DFT results

When Zr5MnSb2 (I4/mcm, no. 140) is calculated with DFT (PBEsol), the volume per atom is 20.6 Å^3/atom.
We ran r2SCAN meta-GGA on an Ag atom occupying a Ni lattice site (site 2 of 3) in Ba6Ni5O15 (R32, no. 155) (1 of 5 replaced) and found that its cell parameter a is 9.998 Å, its cell parameter along the c axis is 13.04 Å, its mean dopant–neighbour distance over the 6 closest atoms is 2.171 Å and its change in cell volume per atom is 3.797 %.
We ran SevenNet-0 (machine-learned potential) on a Fe atom occupying a Ni lattice site in SrNiGe3 (I4mm, no. 107) (1 of 5 replaced) and found that its ΔE_sub is 0.64 eV.
We ran r2SCAN meta-GGA on a neutral Zr-on-Ti antisite (next to 8 Si, 2 Ti and 2 Zr) in ZrTi3V2Si6 (Pm, no. 6) (24-atom supercell, elemental reference states) and found that its defect formation enthalpy ΔHf is 0.16 eV.
We ran MACE-MPA-0 (machine-learned potential) on a neutral Ru vacancy defect (4-fold site) in V2Ru3In (P4/mmm, no. 123) (24-atom supercell, elemental reference states) and found that its defect formation enthalpy ΔHf is 1.43 eV.
When an ultrathin sheet of Mo2STe3 (Pmn2_1, no. 31) (1 ML) is calculated with rev-vdW-DF2, the electron band mass is 0.67 m_0.
When a C atom occupying a S lattice site (next to 2 Ag and 2 Ge) in Ag2GeS3 (Cm, no. 8) (1 of 18 replaced) is calculated with optPBE-vdW, the calculated largest gap near EF is 0.352 eV and the calculated energy gap between occupied and unoccupied states is 0.131 eV. In experiments on Ag2GeS3 (Cmc21), the optical gap is 2.04 eV (extrapolated as for an indirect gap, at an unstated temperature, by diffuse reflectance, on a polycrystalline sample).
We ran MGGAC on Sc2Co2Zn(100) (Immm, no. 71) (9.8 Å thin film) and found that its E_vac − EF is 3.96 eV.
When Hg2Zn3S4Se (Cm, no. 8) is calculated with DFT (PBEsol), the ΔHf is -0.54 eV per atom.
We ran HSEsol on Ca2Hf3O8(100) (C2/m, no. 12) (15.7 Å thin film) and found that its VBM depth below vacuum is 5.15 eV.
When the (010) surface of Ti5FeN6 (C2/m) (13.4 Å film) is calculated with r2SCAN meta-GGA (remark: not the ground state), the γ_surf is 2.99 J/m2.
We ran HSE06 hybrid DFT on the (100) surface of TaSiP (P4/nmm) (6.8 Å film) (remark: doubtful: it includes the strain energy of another functional's geometry) and found that its γ_surf is 2.25 J/m2.
When the (100) surface of CaAl4 (I4/mmm) (8.6 Å film) is calculated with DFT (PBEsol) (remark: doubtful), the D(E) averaged from about 0.2 eV below to about 0.2 eV above EF is 0.377 states/eV per atom.
We ran r2SCAN meta-GGA on a neutral Zn-on-Sn antisite in Cu2ZnSnO4 (C2/m) (32-atom cell, from the pure elements) (remark: doubtful) and found that its defect formation enthalpy ΔHf is 1.62 eV.
We ran r2SCAN+rVV10 on a neutral S vacancy defect (site 2 of 6) in NbSnPtS6 (P3m1, no. 156) (36-atom supercell, elemental reference states) and found that its defect formation enthalpy ΔHf is 1.99 eV.
When CsRbInBiI6 (F-43m) is calculated with r2SCAN-L, the calculated bandgap energy is 0.63 eV.
We ran N12 on a neutral Ni-on-Nb antisite (site 2 of 2) in Nb3Ni5Sb5 (C2, no. 5) (26-atom supercell, elemental reference states) (remark: doubtful: it includes the strain energy of another functional's geometry) and found that its defect formation enthalpy ΔHf is 2.18 eV.
When Zr2TaNb2VN2 (I4mm, no. 107) is calculated with r2SCAN meta-GGA, the ρ is 8.786 g/cm3, the mean nearest-neighbour (NN) spacing is 2.287 Å, the cell parameter a is 4.653 Å, the cell parameter along the c axis is 21.93 Å, the mean nearest-neighbor distance dNN(Ta) is 2.428 Å and the mean nearest-neighbor distance dNN(V) is 2.380 Å.
We ran r2SCAN meta-GGA on HfPd8Al2(010) (Immm, no. 71) (10.3 Å thin film) and found that its D(E) averaged from about 0.2 eV below to about 0.2 eV above EF is 0.302 states/eV per atom.
We ran HSE06 hybrid DFT on C substituting for N (next to 6 Sc) in Sc6AlN7 (R-3) (1 in 14) and found that its calculated largest gap near EF is 0.689 eV and its calculated energy gap between occupied and unoccupied states is 0.000 eV.
We ran TM on SrCaPdGa(110) (Amm2, no. 38) (10.7 Å thin film) (remark: doubtful: it includes the strain energy of another functional's geometry) and found that its γ_surf is 0.84 J/m2.
When Na2TlPS4 (I-42m) is calculated with HSE06 hybrid DFT, the cell parameter a is 7.055 Å, the cell parameter along the c axis is 8.158 Å, the ρ is 3.350 g/cm3, the mean nearest-neighbour (NN) spacing is 2.394 Å and the shortest interatomic distance is 2.048 Å.
When a neutral In-on-Bi antisite in In2BiSbTe4 (P2/m, no. 10) (32 atoms per supercell) is calculated with HSE06 hybrid DFT, the calculated energy gap between occupied and unoccupied states is 0.000 eV.
When 1T-PdSe2 (P-3m1) is calculated with HSE06 hybrid DFT, the D(E) averaged from about 0.2 eV below to about 0.2 eV above EF is 0.297 states/eV per atom and the Fermi velocity averaged over the Fermi surface is 5.321 10⁵ m/s.
When a neutral F vacancy defect (site 1 of 3) in Rb4KF5 (Immm, no. 71) (30 atoms per supercell) is calculated with r2SCAN+D3(BJ)-ATM, the total magnetization of the cell is 1 μ_B and the largest single-site spin moment (m_max) is 0.023 μ_B.
When ZnHgSeTe (C2) is calculated with DFT (PBEsol), the volume per atom is 28.1 Å^3/atom.
We ran HSE06+D3(BJ) on an ultrathin sheet of PdZrMoSe6 (Cm, no. 8) (1 ML) (remark: doubtful: it includes the strain energy of another functional's geometry) and found that its ΔHf is -0.57 eV per atom.
We ran HISS on La5YSb6(010) (C2/m, no. 12) (20.4 Å thin film) and found that its D(E) averaged from about 0.2 eV below to about 0.2 eV above EF is 0.104 states/eV per atom.
We ran DFT-LDA on a neutral Ge vacancy (site 7 of 9) in Sn5Ge9Si2 (Cm) (48-atom cell, from the pure elements) (remark: doubtful: it includes the strain energy of another functional's geometry) and found that its defect formation enthalpy ΔHf is 2.80 eV.
We ran BEEF-vdW on CaMgAg4Au (I-4m2, no. 119) and found that its volume per atom is 21.0 Å^3/atom.
When YHo2Cs3Se6 (C2/m, no. 12) is calculated with PET-OMat-S+D3(BJ) (machine-learned potential) (remark: not the ground state), the transverse wave speed cT in a polycrystalline solid is 2.026 km s⁻¹ and the Debye temperature from elastic constants is 211.9 K.
We ran PET-OMat-S (machine-learned potential) on Pt2CoPdNi12 (Fmm2, no. 42) and found that its ΔHf is -0.01 eV per atom.